DFT results

lithium nickel germanide (Li$_{2}$NiGe) (space group F$\bar{4}$3m, #216); DFT-r2SCAN; volume: 12 Å^3/atom
GdV2Ru4Si2 (space group P4/nmm); DFT-r2SCAN; volume: 15 Å^3/atom
PrFe2Si2 (space group I4/mmm); DFT-PBE; volume: 16 Å^3/atom [observed: volume = 16.21 Å³/atom (diffraction)]
Tm$_{2}$TeO$_{6}$ (space group P321, #150); r²SCAN+rVV10; volume: 13 Å^3/atom
iron gold sulfide (FeAuS$_{2}$) (space group I$\bar{4}$2d, #122); DFT-r2SCAN; volume: 20 Å^3/atom
SrMnSi$_{2}$O$_{6}$ (space group C2, #5); r²SCAN+U; volume: 13 Å^3/atom
Rb$_{2}$VNCl$_{5}$ (space group I4/mmm, #139); r²SCAN+rVV10; volume: 27 Å^3/atom
ThCr2Si2-type LaNi$_{2}$As$_{2}$; DFT-r2SCAN; volume: 17 Å^3/atom
lanthanum thallium germanide (La$_{3}$TlGe) (space group P6$_{3}$/mmc, #194); DFT-r2SCAN; volume: 31 Å^3/atom
potassium cobalt oxide (K$_{5}$Co$_{3}$O$_{8}$) (space group P1, #1); r²SCAN+U; volume: 16 Å^3/atom
KFe$_{2}$AsS$_{2}$ (space group Cmcm, #63); DFT-r2SCAN; volume: 24 Å^3/atom
GePH$_{6}$Cl (space group R3m, #160); r²SCAN+D4; volume: 16 Å^3/atom
Lu$_{3}$O$_{3}$BrCl$_{2}$ (space group Pmmn, #59); DFT-PBE; volume: 21 Å^3/atom
Na3YCl6 (space group R-3); r²SCAN+rVV10; volume: 26 Å^3/atom [observed: Na3YCl6 (P21/c): volume = 25.23 Å³/atom (293 K, diffraction)]
lanthanum platinum silicide (LaPtSi) (space group P4/nmm, #129); r²SCAN+rVV10; volume: 21 Å^3/atom
V5Sb4 (space group I4/m); DFT-r2SCAN; volume: 20 Å^3/atom